Crystal; Symmetry; Case; Functional; Remark; Result; experimental value
cubic perovskite KTO; -; -; PBE; -; "calculated largest energy gap near the Fermi level 2.178 eV; calculated energy separation between the highest filled and lowest empty states 2.178 eV"; band gap 3.5 eV (perovskite)
ordered GaP0.25As0.75; P3m1, No. 156; indium substitutional on gallium (site 3 of 4), 1 in every 16 substituted; HSE06@PBE; -; "calculated largest energy gap near the Fermi level 1.013 eV; calculated energy separation between the highest filled and lowest empty states 1.013 eV"; GaP0.25As0.75 (alloy, F-43m): band gap 1.72 eV (film, photoluminescence)
In2GaN3; P3m1, No. 156; neutral gallium vacancy defect (site 2 of 2), 36-site supercell; LDA; -; "calculated largest energy gap near the Fermi level 0.321 eV; calculated energy separation between the highest filled and lowest empty states 0.000 eV"; -
2H-tungsten disulphide; -; vanadium substitutional on tungsten, 1 in every 8 substituted; LDA; -; "calculated largest energy gap near the Fermi level 0.752 eV; calculated energy separation between the highest filled and lowest empty states 0.000 eV"; undoped WS2 (2H, P63/mmc): band gap 1.4 eV (bulk, indirect)
ScTlS2; P6_3/mmc, No. 194; tin substitutional on scandium, 12.5% Sn substitution; PBEsol; doubtful: the moment doesn't fit the electron count, so bands are partly filled on this k-mesh; "calculated largest energy gap near the Fermi level 0.338 eV; calculated energy separation between the highest filled and lowest empty states 0.000 eV"; undoped ScTlS2 (P63/mmc): band gap 1.51 eV (optical)
K3TaNb2O9; Amm2, No. 38; neutral potassium vacancy defect (site 1 of 2), 30-site supercell; PBEsol; -; "calculated largest energy gap near the Fermi level 1.952 eV; calculated energy separation between the highest filled and lowest empty states 0.000 eV"; -
α-KHF2; I4/mcm; -; rSCAN; -; "calculated largest energy gap near the Fermi level 7.948 eV; calculated energy separation between the highest filled and lowest empty states 7.948 eV"; -
Sr2PdO3; Immm, No. 71; neutral oxygen vacancy defect (next to 1 Pd), biaxial ε∥ = +3.6% on (001), 30 atoms/cell; HSE06@PBE; -; "calculated largest energy gap near the Fermi level 0.617 eV; calculated energy separation between the highest filled and lowest empty states 0.540 eV"; -
ordered K0.4Na0.6Br; I4/mmm, No. 139; cesium substitutional on potassium, 1 in every 10 substituted; PBE0+D3(BJ)-ATM; -; "calculated largest energy gap near the Fermi level 5.935 eV; calculated energy separation between the highest filled and lowest empty states 5.935 eV"; -
delafossite CuYO2; R-3m; -; PBE; -; "calculated largest energy gap near the Fermi level 2.688 eV; calculated energy separation between the highest filled and lowest empty states 2.688 eV"; CuYO2 (phase not stated): optical gap 3.5 eV
ordered Mg0.2Cd0.8Se; Cm, No. 8; neutral magnesium-on-cadmium antisite defect (site 3 of 4), 30-site supercell; HSE06@PBE; -; "calculated largest energy gap near the Fermi level 1.634 eV; calculated energy separation between the highest filled and lowest empty states 1.634 eV"; -
lithium carbodiimide (Li2CN2); I4/mmm, No. 139; silicon substitutional on nitrogen, 1 in every 18 substituted; PW91; -; "calculated largest energy gap near the Fermi level 2.090 eV; calculated energy separation between the highest filled and lowest empty states 0.000 eV"; -
Sn2S3Se; P3m1; neutral S vacancy (site 1 of 3), 24-atom cell; HSE06@PBE; -; "calculated largest energy gap near the Fermi level 1.040 eV; calculated energy separation between the highest filled and lowest empty states 1.040 eV"; -
Ba2YInTe5; P2_1, No. 4; -; HSE06@PBE; -; "calculated largest energy gap near the Fermi level 1.394 eV; calculated energy separation between the highest filled and lowest empty states 1.394 eV"; Ba2YInTe5 (Cmc21): band gap 1.36 eV (powder, diffuse reflectance)
ordered Ge0.9Si0.1; Cm, No. 8; -; rSCAN; -; "calculated largest energy gap near the Fermi level 0.629 eV; calculated energy separation between the highest filled and lowest empty states 0.629 eV"; -
Al4P3As; R3m; neutral As vacancy, 32-atom cell; PBE; doubtful; calculated largest energy gap near the Fermi level 0.558 eV; -
GaAl2N3; P3m1, No. 156; -; HSE06; -; "calculated largest energy gap near the Fermi level 4.276 eV; calculated energy separation between the highest filled and lowest empty states 4.276 eV"; GaAl2N3 (alloy, P63mc): band gap 4.87 eV (film, optical transmittance and reflectance)
ordered Ge0.5Si0.5OS; C2, No. 5; -; r2SCAN; -; "calculated largest energy gap near the Fermi level 2.820 eV; calculated energy separation between the highest filled and lowest empty states 2.820 eV"; -
SiO2; I41/amd; N substituting for O, 12.5% N; PBE+D4; -; "calculated largest energy gap near the Fermi level 3.616 eV; calculated energy separation between the highest filled and lowest empty states 0.923 eV"; undoped SiO2 (quartz, P3121): band gap 9.0 eV (approximate)
ordered In0.25Ga0.25Al0.5N; P3m1, No. 156; yttrium substitutional on indium, 1 in every 4 substituted; HSE06@PBE; -; "calculated largest energy gap near the Fermi level 2.559 eV; calculated energy separation between the highest filled and lowest empty states 2.559 eV"; -
Pb2SnS2Se; P3m1; under +1% of biaxial strain in the (0001) plane; MS2; -; "calculated largest energy gap near the Fermi level 0.271 eV; calculated energy separation between the highest filled and lowest empty states 0.271 eV"; -
CsGaS2-mC16; -; neutral gallium vacancy defect, 32-site supercell; HSE06; -; "calculated largest energy gap near the Fermi level 2.350 eV; calculated energy separation between the highest filled and lowest empty states 1.221 eV; total spin magnetic moment of the cell 1 μB; highest spin magnetic moment among all atomic sites 0.373 μB"; -
ordered Ba0.5Sr0.5HfO3; Cmmm, No. 65; neutral oxygen vacancy defect (site 2 of 2), 30-site supercell; optB88-vdW; -; "calculated largest energy gap near the Fermi level 2.685 eV; calculated energy separation between the highest filled and lowest empty states 0.591 eV"; -
orthorhombic barium chloride; -; -; PBE+D3; -; "calculated largest energy gap near the Fermi level 5.019 eV; calculated energy separation between the highest filled and lowest empty states 5.019 eV"; -
ordered Ga0.5Al0.5Sb0.25P0.25As0.5; Fmm2, No. 42; -; PBEsol; -; "calculated largest energy gap near the Fermi level 0.738 eV; calculated energy separation between the highest filled and lowest empty states 0.738 eV"; -
K2PtC2; P-3m1; -; PBE; -; "calculated largest energy gap near the Fermi level 0.957 eV; calculated energy separation between the highest filled and lowest empty states 0.957 eV"; -
BN; Cmc21; O substituting for N, under +1.6% of biaxial strain in the (11-20) plane, 1 in 16; HSE06@PBE; -; "calculated largest energy gap near the Fermi level 4.258 eV; calculated energy separation between the highest filled and lowest empty states 1.398 eV; total spin magnetic moment of the cell 1 μB; highest spin magnetic moment among all atomic sites 0.168 μB"; undoped BN (hexagonal, P63/mmc): band gap 6.4 eV (approximate)
NaCrSe2; R-3m, No. 166; -; B3LYP; -; "calculated largest energy gap near the Fermi level 1.892 eV; calculated energy separation between the highest filled and lowest empty states 1.892 eV; highest spin magnetic moment among all atomic sites 2.991 μB"; ordered moment 2.36 μB (for Cr, powder neutron diffraction)
PbSn3O8; Cmmm, No. 65; neutral tin vacancy defect (site 1 of 2), 24-site supercell; vdW-DF-cx; doubtful; calculated largest energy gap near the Fermi level 0.371 eV; -
Ge3SiO8; Cmmm; As substituting for O (site 3 of 3), 1 in 16; HSE06@PBE; -; "calculated largest energy gap near the Fermi level 1.306 eV; calculated energy separation between the highest filled and lowest empty states 1.306 eV; total spin magnetic moment of the cell 1 μB; highest spin magnetic moment among all atomic sites 0.260 μB"; -
ordered In0.5Ga1.5S3; R3, No. 146; -; HSE06; -; "calculated largest energy gap near the Fermi level 1.274 eV; calculated energy separation between the highest filled and lowest empty states 1.274 eV"; -
sodium lutetium sulfide (NaLuS2); R-3m, No. 166; cadmium substitutional on sodium, 1 in every 7 substituted; PBE+D3; -; "calculated largest energy gap near the Fermi level 2.022 eV; calculated energy separation between the highest filled and lowest empty states 0.000 eV"; -